DFT results

According to HSE06, Ag2S [Cmcm] has a calculated smallest direct gap of 2.25 eV. In experiments on Ag2S (monoclinic phase I (distorted anti-PbCl2 type), P21/c), the band gap is 0.9 eV (synchrotron IR transmission). At the PBEsol level, GaAs: GaAs with 1 Te added and 3 As removed, in charge state −1, structure f8cd52 shows an energy relative to the initial configuration of -0.82 eV. At the r2SCAN+rVV10 level, the O6TeZr2 (100) surface [C2/c, #15] shows a surface energy per unit area of 0.28 J m⁻². At the r2SCAN level, HfN2Ti [R-3m, #166] shows a magnetic moment per atom of 0.00 μ_B/atom.